According to DFT-r2SCAN, orthorhombic magnesium orthovanadate (Mg3V2O8) (Cmce) (under biaxial strain of +1.5% in the (100) plane) has a lowest ω_opt(Γ) (< 0 if imaginary) of 144.6 cm⁻¹, an average high-frequency dielectric constant of 3.540 and a long-wavelength refractive index n_∞ averaged over polarisation directions of 1.881.
At the G0W0+BSE level, trigonal As2F2O6Ti (P-3) shows a binding energy E_b of the lowest-energy direct exciton of 1.519 eV, an E_X (lowest bright state) of 4.145 eV and a BSE refractive index at 589 nm of 1.917.
According to DFT-r2SCAN, inverse perovskite AlCSc3 has a ΔH_f of -0.74 eV per atom.
According to DFT-PBEsol, tetragonal NbSc2Si2V (P-4m2) has a N(E) within ~0.4 eV of E_F of 0.821 states/eV per atom, a spin polarization P close to the Fermi level of 0.43 %, a highest Γ-point phonon frequency of the simulation cell of 364.4 cm⁻¹ and an energy of mixing ΔE_mix (reference states: ScNbSi and ScVSi, both in space group P4/nmm) of 1.648 meV/atom.
At the PBE0 level, monoclinic As2Cs2Ga2O (C2/m) shows a Debye temperature from elastic constants of 216.8 K.
According to DFT-r2SCAN, orthorhombic As2Ga3Sb (Cmc2_1) has a lattice parameter along the a axis of 4.109 Å, a unit cell dimension b of 21.32 Å, a c lattice constant of 6.765 Å, a density ρ of 5.389 g cm⁻³ and a mean distance to the closest neighbouring atom of 2.484 Å.
At the r²SCAN+D3(BJ) level, rhombohedral PtTe (R-3m) (under biaxial strain of +1.6% in the (0001) plane) shows a lattice parameter along the a axis of 4.019 Å, a c lattice constant of 19.79 Å, a density ρ of 11.62 g cm⁻³, a mean distance to the closest neighbouring atom of 2.613 Å, a shortest bond length from Pt to its first coordination sphere of 2.613 Å and a maximum distance from Pt to its first-shell neighbors of 2.737 Å. When unstrained PtTe (R-3m) is measured, a = 3.958, c = 19.819 Å (295 K, powder X-ray diffraction).
At the DFT-r2SCAN level, rhombohedral F6HfMg (R-3) shows a ΔH_f of -4.00 eV per atom.
At the DFT-PBEsol level, trigonal Al2As2GaP (P3m1) (at a pressure of 2 GPa) shows a mean atomic volume of 21.5 Å^3/atom.
According to DFT-PBEsol, rhombohedral CHfNTi (R3m) has an electrical resistivity at 300 K of 13.2 uOhm cm.
At the DFT-PBEsol level, orthorhombic CsRb3SeTe (I2_12_12_1) shows a conduction-band effective mass of 0.31 m_e.
At the PBEsol+D3(BJ) level, zinc-blende boron arsenide (+1.8% shear, axes [110] and [001]) shows a calculated energy gap of 1.09 eV. In experiments on unstrained BAs (zincblende, F-43m), the band gap is 1.82 eV.